1. Sn₃SSe₅ in R3, ultrathin sheet, 1 monolayer: GLLB-SC computed smallest valence-to-conduction band gap at the same k-point 2.013 eV [observed: bulk Sn3SSe5 (alloy, P-3m1): optical gap 1.41 eV (300 K, piezoreflectance)]
2. aluminum nitride, (110)-oriented film, ~11 Å thick: PW91 computed smallest valence-to-conduction band gap at the same k-point 2.775 eV
3. wurtzite zinc selenide, (112̄0)-oriented surface, 6.0 Å slab: WC computed smallest valence-to-conduction band gap at the same k-point 2.387 eV [observed: bulk ZnSe (wurtzite, P63mc): band gap 2.8 eV]
4. magnesium telluride, (001)-oriented film, thickness ≈ 12 Å, Se substituted for the outermost Te: HSE06@PBE computed smallest valence-to-conduction band gap at the same k-point 1.776 eV
5. ordered Cd₀.₂Zn₀.₈S in R3m: r²SCAN computed smallest valence-to-conduction band gap at the same k-point 2.175 eV [observed: Cd0.2Zn0.8S (alloy, F-43m): band gap 3.25 eV (film, 190 nm, optical absorption)]
6. tetragonal bismuth oxychloride, ultrathin sheet, 1 monolayer: HSE06@PBE computed smallest valence-to-conduction band gap at the same k-point 4.713 eV [observed: bulk BiOCl (P4/nmm): smallest direct gap 3.5 eV (298 K, optical absorption)]
7. ordered Hf₀.₅Ti₀.₅O₂ in I4̄m2, (1 0 0)-oriented surface, 3.9 Å slab: HSE03 computed smallest valence-to-conduction band gap at the same k-point 5.261 eV
8. CdZnP₂S₆ in C2, ultrathin sheet, 1 monolayer: PBE+D3(BJ) computed smallest valence-to-conduction band gap at the same k-point 2.538 eV
9. orthorhombic strontium hydride: rSCAN computed smallest valence-to-conduction band gap at the same k-point 4.284 eV
10. Sb₄SeSTe₄ in Pm, ultrathin sheet, 2-layer: HSE computed smallest valence-to-conduction band gap at the same k-point 0.781 eV
11. trigonal tellurium, (0001)-oriented surface, 6.0 Å slab: HSE computed smallest valence-to-conduction band gap at the same k-point 1.350 eV [observed: bulk Te (P3121): band gap 0.34 eV (300 K)]
12. anti-Ruddlesden-Popper Ca₄P₂O, (1 0 0)-oriented surface, 4.5 Å slab: PBE+D3(BJ) computed smallest valence-to-conduction band gap at the same k-point 1.306 eV